DFT results

Si, doped with 10^19.9 cm⁻³ B and 10^16 cm⁻³ P, grown at 1200 °C with 10^−4 bar of hydrogen, annealed at 600 °C by HSE (25% exact exchange in Si, 33% in Ge) => acceptor ionisation energy 0.0283 eV
DyNi2Ge2 (I4/mmm) by DFT (r2SCAN) => ΔEf -0.72 eV atom⁻¹
BOCl(011) surface (Pca2₁) by r2SCAN+D4 (remark: may be polar) => specific surface energy 0.25 J m⁻²
CaPt2Ge2 (I4/mmm), no spin by r2SCAN+rVV10 => atomic volume 18.7 A^3/atom
inverse perovskite La₃InO by DFT (PBE) => ΔEf -1.42 eV atom⁻¹
LaAuO₂ (R-3m) by hybrid DFT (HSE06) => computed band-gap energy 3.73 eV
AlSb doped to 10^17.6 cm⁻³ with magnesium, grown at 450 °C in 10^−1 bar of hydrogen with the anion chemical potential a fraction 0.5 of the way from the anion-poor to the anion-rich limit, and subsequently annealed at 450 °C by VASP (PBEsol) => log10 of the hole concentration in cm⁻³ 17.54, thermodynamic supersaturation -0.359 eV
HfSiO₄ (hafnium silicate) (I4₁/amd) by r2SCAN+rVV10 => ΔEf -3.51 eV atom⁻¹ [experimental value: formation enthalpy = -2050 kJ/mol (powder, 298 K, drop solution calorimetry)]
CaGeSi3O9 (P-6c2) by DFT (r2SCAN) => ΔEf -2.81 eV atom⁻¹
beta-tantalum oxynitride(100) surface (P2₁/c) by r2SCAN+rVV10 => ionization potential (IP) 7.05 eV
Er2Co2Tl (Cmmm) by DFT (r2SCAN) => ρ 10.68 g cm⁻³, ΔE vs. competing phases -26 meV per atom, N(EF) 0.54 per eV per atom
orthorhombic strontium plumbate (Pnma) by r2SCAN+rVV10 => net magnetization 0.00 μB per atom
excess hole in strained rutile-structured SnO₂ (ε = +0.7%, 0%) by HSE with exact exchange tuned to Koopmans' condition for each design => energy gain upon self-trapping 0.287 eV, hopping energy barrier ΔE_hop 0.340 eV, photoionization energy of the trapped carrier 1.70 eV, residual energy after hole removal 0.000 eV
AcIrGaSn₂ (P4/nmm), no spin by DFT (r2SCAN) => ρ 9.97 g cm⁻³, energy of cohesion 4.65 eV atom⁻¹, N(EF) 0.359 per eV per atom
Na6CdS4 (P63mc) by DFT (PBEsol) => atomic volume 22.5 A^3/atom
Ga₂Al₂SeS₅ (P2/m) by optB86b-vdW => atomic volume 20.7 A^3/atom